Computed values

Q: What does PBEsol give for rhombohedral Fe2O3 (R-3c, #167) (ε_biax = -3% in the (0001) plane)?
A: The volume is 8.4 Å³/atom.
In the lab, unstrained Fe2O3 (R-3c) shows a volume of 10.06 Å³/atom (diffraction).

Task: estimate the PBE+D3(BJ) result for trigonal Te (P3221) (+1% uniaxial strain along [1-100]).
Answer: lattice constant a 4.345 Å, lattice constant c 5.955 Å, density 6.570 g/cm³ and mean transverse strain -0.268 %
Experimentally, unstrained Te (hexagonal, P3121) has a = 4.45, c = 5.9 Å. Experimentally, unstrained Te (hexagonal-rhombohedral, P3121) has a density of 6.24 g/cm³ (293 K).